compound; space group; system; functional; remark; result; lab value
PbScSnF7; P4/nmm; -; r2SCAN+rVV10; -; volume 16 Å^3/atom; -
Sr2MgPoO6; R-3; -; r²SCAN; -; formation energy -2.3 eV/atom; -
KPd3O5; Cm; -; HSE06+D3; -; net magnetization 0.0 μB/atom; -
cotunnite HfO2; Pnma; compare: structure; PBEsol; -; "V0 (PBEsol) 9.79 Å^3/atom; E_form at the PBEsol level -3.474 eV/atom"; "HfO2 (P21/c): volume = 11.53 Å³/atom (diffraction); HfO2 (phase not stated): formation enthalpy = -1110 kJ/mol"
Ac2O2S; P-3m1; -; r²SCAN; -; net magnetization 0.0 μB/atom; -
Cs6AuSbPo; P-6; -; r2SCAN+rVV10; -; formation energy -0.7 eV/atom; -
LiTiCl3; P6322; -; r2SCAN+U; the magnetic order is undecided; "maximum atomic magnetic moment μ_max 1.62 Bohr magnetons; saturation magnetization 0.00 T; energy change from FM to the most stable non-FM ordering 0.0 meV per magnetic atom"; -
tetragonal CaTiO3 perovskite; -; -; HSE06; -; volume 11 Å^3/atom; volume = 11.76 Å³/atom (298 K, diffraction)
Ba2SiS4; P21/m; -; r2SCANh; -; volume 27 Å^3/atom; -
Li2MnTeO6; R-3; -; r²SCAN; -; calculated minimum direct band gap 2.96 eV; -
TiCrAl; Imma; -; r²SCAN; -; net magnetization 0.5 μB/atom; -
SrCa2Bi2; Pnma; -; r2SCANh; -; formation energy -1.1 eV/atom; -